How well do first-principles methods describe β-LiAl?

Lattice constant a. Calculations give 6.344 Å with rVV10, 6.187 Å with HSE06+D3, 6.326 Å with PBE0, 6.341 Å with r2SCAN, 6.314 Å with MS2, 6.345 Å with optB86b-vdW, 6.288 Å with r2SCAN+D3, 6.242 Å with LDA, 6.343 Å with rev-vdW-DF2, 6.414 Å with RPBE, 6.355 Å with PBE, 6.33 Å with BEEF-vdW, 6.33 Å with vdW-DF3-opt2 and 6.32 Å with PBEsol. In the lab it is 6.37 Å (NaTl type, 300 K) and 6.37 Å (δ, cubic).

Melting point. Calculations give 848.5 K with PBEsol and 974.6 K with r2SCAN. In the lab it is 993 K, 718 °C, or 991 K and 973 K.

Resistivity at 300 K. Calculations give 35.23 μΩ cm with PBEsol and 39.29 μΩ cm with r2SCAN. Experiment gives 10 μΩ cm (NaTl type, approximate value) and 21 μΩ cm (295 K).

Formation energy. Calculations give -0.205 eV/atom with r2SCAN+D3(BJ), -0.181 eV/atom with RPBE, -0.189 eV/atom with PET-MAD (a learned potential that was trained on r2SCAN), at its own relaxed structure and not DFT's, -0.175 eV/atom with BEEF-vdW, with its ensemble's spread, -0.222 eV/atom with HSE06, -0.153 eV/atom with PBE+D4, -0.331 eV/atom with B3LYP, -0.202 eV/atom with vdW-DF3-opt2, -0.18 eV/atom with rVV10, -0.194 eV/atom with r2SCAN, -0.191 eV/atom with LAK, -0.175 eV/atom with PBEsol, -0.23 eV/atom with PBE0 and -0.298 eV/atom with BLYP. Experiment gives -13 kcal/mol, or -0.282 eV/atom (formation enthalpy, 298 K), -48.6 kJ/mol, or -0.252 eV/atom (formation enthalpy, experimental value quoted from Barin's thermochemical tables) and -48.1 kJ/mol, or -0.249 eV/atom (formation enthalpy, 298 K).